Calculated properties

| Crystal | Space group | Case | Theory | Remark | Result | experiment |
|---|---|---|---|---|---|---|
| zinc-blende InP | F-43m | -1% biaxial strain in the (001) plane | GFN1-xTB (tight binding) | - | energy relative to the unstrained structure 1.293 meV/atom; mean in-plane stress (negative in compression) -0.786 GPa | - |
| ordered Ga1.5Al0.5NAs | Cmm2 | - | GGA-PBEsol | - | average DOS within approximately ±0.2 eV of the Fermi level 0.135 states/eV per atom | - |
| ordered InSe0.5S0.5 | - | two-dimensional (2D) nanosheet | PBE+D3(BJ) | doubtful | EA 4.41 eV | - |
| HfW3Ge2Si6 | Cm | - | GGA-PBEsol | - | mean atomic volume 14.3 Å^3/atom | - |
| high quartz (SiO2) | - | - | GGA-PBE | - | formation enthalpy -2.79 eV per atom | SiO2 (phase not stated): formation enthalpy = -910.7 kJ/mol (298 K) |
| CaTe | P63/mmc | - | GGA-PBE | - | mean atomic volume 40.3 Å^3/atom | CaTe (Fm-3m): volume = 31.93 Å³/atom (diffraction) |
| Ni4TiSiO8 | F-43m | uniaxial ε_[001] = +1.6%, ε_⊥ = 0 | SevenNet-l3i5 (machine-learned potential) | - | energy relative to the unstrained structure 1.910 meV/atom; σ (uniaxial, tension positive) 3.701 GPa | - |
| In6P5Sb | Cm | uniaxial ε_[100] = +1%, ε_⊥ = 0 | PBEsol+D3(BJ) | - | calculated bandgap energy 0.00 eV | In6P5Sb (alloy, F-43m): band gap = 1.03 eV (film, 10 K, fit to optical absorption spectrum) |
| LiScS2 | R-3m | biaxially strained by -3% in the (0001) plane | GGA-PBE | without LO-TO splitting | top zone-centre optical mode 387 cm⁻¹ | - |
| NaLi2F3 | I4/mmm | [001] axis strained uniaxially by +2% | rSCAN | - | direction-averaged hole mass m_h (harmonic mean) 2.436 m₀ | - |
| MoO3 | - | two-dimensional (2D) nanosheet, biaxial strain ε_∥ = -1.6% | TPSS | - | IP 8.45 eV | - |
| Ga2PN | P-4m2 | at 8 GPa | GGA-PBE | - | mean atomic volume 15.0 Å^3/atom | - |
| MgCdZnO3 | P3m1 | [1-100] axis strained uniaxially by +0.75% | PBE0 | - | calculated minimum direct band gap 3.203 eV | - |
| Sr3AlAs3 | Cmce | - | LAK | - | direction-averaged hole mass m_h (harmonic mean) 0.588 m₀ | - |
| PbTl2GeTe2 | - | two-dimensional (2D) nanosheet, uniaxial strain of -1.2% parallel to the shortest primitive vector | GGA-PBE | doubtful | average DOS within approximately ±0.2 eV of the Fermi level 0.040 states/eV per atom | - |
| GaAlN2 | Cm | - | GGA-PBE | - | direction-averaged hole mass m_h (harmonic mean) 0.562 m₀ | - |
| Lu2InGaSe6 | P-3m1 | - | GGA-PBEsol | doubtful: it includes the strain energy of another functional's geometry | formation enthalpy -0.84 eV per atom | - |
| W2Mo2SSe7 | P3m1 | - | optB88-vdW | doubtful | average electron effective mass 0.69 m₀ | - |
| ordered Mg0.5Zn0.5O | R-3m | [1-100] axis strained uniaxially by -2% | GGA-PBEsol | - | lowest ω_opt(Γ) (< 0 if imaginary) 154.5 cm⁻¹ | - |
| L12 Ni3Fe | Pm-3m | +2.4% biaxial strain in the (001) plane | GGA-PBEsol | - | magnetization M 1.18 Bohr magnetons per atom | unstrained Fe0.25Ni0.75 (Pm-3m): saturation moment per atom = 1.22 μB (single crystal, 300 K, atomically ordered, volume magnetization) |
| Ba3HfNb2O9 | P4/mmm | - | r²SCAN | - | mean atomic volume 14.0 Å^3/atom | - |
| GeSb2Se2Te2 | R-3m | at 1 GPa | GGA-PBE | - | average DOS within approximately ±0.2 eV of the Fermi level 0.438 states/eV per atom | - |
| Pb2SiC | Cm | - | LAK | - | average DOS within approximately ±0.2 eV of the Fermi level 0.334 states/eV per atom | - |
| MgCd2ZnTe4 | P3m1 | - | SevenNet-l3i5 (machine-learned potential) | - | formation enthalpy -0.56 eV per atom | - |